Simulation summary

According to DFT-r2SCAN, tetragonal BaPdSiGe2 in I4mm, tetragonal (+2.25% biaxial strain in the (001) plane, other dimensions held) has a density of states within about 0.2 eV of the Fermi level of 0.391 states/eV per atom, an energy relative to the unstrained cell of 11.19 meV/atom and a mean in-plane stress, positive in tension of 3.725 GPa.

According to DFT-r2SCAN, orthorhombic NiGe in Pnma, orthorhombic (-0.5% uniaxial strain along [001]) has a volume of 13.2 Å³ per atom. Experimentally, unstrained NiGe (Pnma) has a volume of 13.40 Å³/atom (diffraction).